At the PBEsol+D3 level, a Rb-on-Sr substitution in MgSe2Sr in R-3m, No. 166 (in-plane biaxial strain of -1.5%, (0001) orientation (pseudocubic {111}), 1-in-7 substitution) shows a calculated max. energy gap near EF of 2.523 eV and a calculated energy separation between the highest filled and lowest empty states of 0.000 eV.

According to LDA, ordered W0.5Mo0.5S1.5Se0.5 in P3m1, No. 156 has a calculated max. energy gap near EF of 0.541 eV and a calculated energy separation between the highest filled and lowest empty states of 0.541 eV.

As measured, undoped Ga2HgS4 (I-4) has a band gap of 2.84 eV (single crystal, photoelectric measurements). According to vdW-DF, a Cd-on-Hg substitution in defect chalcopyrite Ga2HgS4 (1/5 substitution) has a calculated max. energy gap near EF of 2.037 eV and a calculated energy separation between the highest filled and lowest empty states of 2.037 eV.

Experimentally, Ga0.25Al0.75N (alloy, P63mc) has a band gap of 5.2 eV (film, doped, 295 K, photoluminescence). According to PBE, a neutral Al self-interstitial in ordered Ga0.25Al0.75N in P3m1, No. 156 (32-site supercell) has a calculated max. energy gap near EF of 1.393 eV and a calculated energy separation between the highest filled and lowest empty states of 0.000 eV.

At the HSE06@PBE level, an O-on-F substitution (site 1 of 4) in CaF4Pb in P21/m, No. 11 (O doping level: 6.25%) shows a calculated max. energy gap near EF of 4.061 eV, a calculated energy separation between the highest filled and lowest empty states of 1.377 eV, a net magnetic moment of the simulation cell (spin only) of 1 μ_B and a maximum spin magnetic moment on a single atom of 0.248 μ_B.

According to PBEsol, a neutral Se monovacancy in AsSSe2Tl3 in Cm, No. 8 (28-site supercell) has a calculated max. energy gap near EF of 0.436 eV and a calculated energy separation between the highest filled and lowest empty states of 0.423 eV.

In the lab, undoped AlAs (F-43m) shows a band gap of 2.16 eV. At the PBE0 level, a Ge-on-Al substitution in WZ AlAs (1/18 substitution) shows a calculated max. energy gap near EF of 1.104 eV, a calculated energy separation between the highest filled and lowest empty states of 0.755 eV and a maximum spin magnetic moment on a single atom of 0.139 μ_B.

At the HSE06+D3(BJ) level, an As-on-O substitution (7-fold site) in Cs2O8RbTa in I-42m, No. 121 (1/16 substitution) (remark: doubtful) shows a calculated max. energy gap near EF of 2.152 eV.

According to HSEsol, a Cl-on-S substitution (site 2 of 7) in ordered WS1.75Se0.25 in P3m1, No. 156 (Cl doping level: 3.57%) has a calculated max. energy gap near EF of 0.411 eV, a calculated energy separation between the highest filled and lowest empty states of 0.000 eV and a maximum spin magnetic moment on a single atom of 0.208 μ_B.

According to HSE06, a neutral Te-on-Se antisite (3-fold site) in a sheet of Bi4Te3Se3 (20-atom cell) has a calculated max. energy gap near EF of 1.377 eV and a calculated energy separation between the highest filled and lowest empty states of 1.377 eV.

When undoped PbS0.5Se0.5 (alloy, Fm-3m) is measured, the band gap is 0.33 eV (300 K). According to r2SCAN, a neutral Pb vacancy in Pb2SSe in R-3m (28-atom cell) has a calculated max. energy gap near EF of 1.046 eV and a calculated energy separation between the highest filled and lowest empty states of 0.000 eV.

At the PBE0@PBE level, a neutral Te self-interstitial in ordered W0.75Mo0.25Se1.75Te0.25 in P3m1, No. 156 (36-site supercell) (remark: doubtful: the cells may differ in a second way, such as a distortion that only some of them made, so their differences needn't come from the stated change) shows a calculated max. energy gap near EF of 1.506 eV and a calculated energy separation between the highest filled and lowest empty states of 1.506 eV.